First-principles data

According to r2SCAN+rVV10, the (210) face of SrMg intermetallic [Pm-3m] has a surface energy of 0.7 J/m2.

At the r2SCAN meta-GGA level, the uranium tantalum carbide UTaC2 [R-3m] shows a shear modulus of 153 GPa and a Young's modulus of 375 GPa.

According to r2SCAN+rVV10, the (021) face of silver lead bromide AgPbBr3 [Cmcm] has a surface energy of 0.3 J/m2.

According to r2SCAN+U, the tungsten oxide W10O29 [P2/m] (remark: the magnetic order is undecided) has a magnetic moment of 0.0 μB/atom.

At the r2SCAN meta-GGA level, Al2CS [R-3m] shows a density of 2.56 g/cm³, an energy above competing phases of -31 meV/atom and a cohesive energy of 5.16 eV/atom.

According to r2SCAN+rVV10, the yttrium titanium nitride Y8TiN6 [R-3] has a formation energy of -1.5 eV/atom.

According to RPBE, the (001) surface of Ca4AuCd3 [Pmm2] has an adsorption energy of N by RPBE of -0.13 eV.

At the r2SCAN+rVV10 level, the magnesium mercury telluride MgHg4Te5 [I-4m2] shows a volume of 34 Å³/atom.

According to r2SCAN meta-GGA, the (131) surface of CaGa2Te4 [Cccm] has a surface energy of 0.3 J/m2.

According to r2SCAN meta-GGA, the (101) face of strontium calcium titanium oxide Sr3CaTi4O12 [P4/mmm] has a surface energy of 1.3 J/m2.

According to r2SCAN+rVV10, the (061) face of Ca3Au2Bi2 intermetallic [Cmmm] has a work function of 3.6 eV.

According to r2SCAN+rVV10, the (001) face of cesium yttrium sulfide CsYS4 [P4/nbm] (remark: may be polar) has a surface energy of 1.0 J/m2.

According to r2SCAN meta-GGA, the nickel phosphide NiP [Pbca] has a volume of 12 Å³/atom. As measured, NiP (Pbca) has a volume of 12.72 Å³/atom (diffraction).

According to r2SCAN+rVV10, InSbSe [Pnma] has a density of 5.92 g/cm³, an energy above competing phases of -20 meV/atom and a cohesive energy of 3.17 eV/atom.

At the r2SCAN meta-GGA level, the (11-20) surface of Fe2Co3Ge [P-3m1] shows a surface energy of 2.2 J/m2.

According to G₀W₀@r2SCAN, the zinc beryllium oxide Zn2BeO3 [Cmc21] has a computed band gap by G0W0 of 4.67 eV.

According to r2SCAN meta-GGA, Al16C8TeS7 [I-4] has an electronic permittivity by r2SCAN of 6.29.

According to G₀W₀@r2SCAN, AlAsO4 [P3121] (start: r²SCAN) has a least direct gap by G0W0 from r2SCAN of 8.08 eV and an excess of the least direct gap over the band gap by G0W0 from r2SCAN of 0.07 eV.

At the r2SCAN meta-GGA level, sulvanite Cu3NbTe4 shows a formation energy of -0.4 eV/atom.

According to HSE06 hybrid DFT, α-Na2MoO4 has a computed least direct gap of 6.00 eV. As measured, Na2MoO4 (Fd-3m) has an optical gap of 4.57 eV (absorption edge from [F(R)hv]^2 plot, UV-Vis diffuse reflectance).

According to r2SCAN meta-GGA, the (110) face of yttrium gold telluride Y5AuTe4 [I4/m] has a work function of 3.2 eV.

At the r2SCAN meta-GGA level, the AgSi29N40(010) surface [P1] shows a surface energy of 2.1 J/m2.

According to r2SCAN meta-GGA, Cd16OS16 [Cm] (no spin) has a formation energy of -0.8 eV/atom.

At the r2SCAN meta-GGA level, a dilute Co solute in ZrTa2N [P4/nmm] shows a heat of solution of Co on Ta's site of 0.45 eV, a heat of solution of Co on Ta's site at saturation of 0.99 eV and a change of volume by one atom of Co on Ta's site of -6.8 Å³.

At the r2SCAN meta-GGA level, a neutral Cu vacancy in CuPtTe4 [P2/m] shows a change of the net moment by a vacancy of 0.00 μB.

At the r2SCAN meta-GGA level, Ag7PbCr8Zr8S32 [Fmm2] (remark: the magnetic order is undecided) shows a magnetic moment of 0.0 μB/atom.

At the r2SCAN meta-GGA level, Y3PtAg2 intermetallic [P4/mmm] shows a magnetic moment of 0.0 μB/atom.

According to r2SCAN meta-GGA, the cerium nickel ruthenium boride CeNiRu2B2 [Cmmm] has a volume of 12 Å³/atom.

According to r2SCAN meta-GGA, Zr2IrAl3 intermetallic [P63/mmc] has a shear modulus of 97 GPa and a Young's modulus of 240 GPa.

At the r2SCAN+rVV10 level, HfGeSe3 [Pnma] shows a computed band gap of 1.0 eV.

According to r2SCAN meta-GGA, the barium praseodymium palladium oxide BaPr2PdO5 [P4/mbm] (remark: 4f moments left out) has a magnetic moment of 0.0 μB/atom.

At the r2SCAN meta-GGA level, the (210) surface of ThPd [Pnma] shows an adsorption energy of whole H2 in r2SCAN of -0.13 eV.